[WC] orthorhombic In5P3As2 (#44) (remark: doubtful: it includes the strain energy of another functional's geometry): enthalpy of formation = -0.20 eV atom⁻¹
[PBEsol] wurtzite CdO (P63mc): volume = 16.1 Å^3/atom; vs experiment: CdO (Fm-3m): volume = 12.94 Å³/atom (diffraction)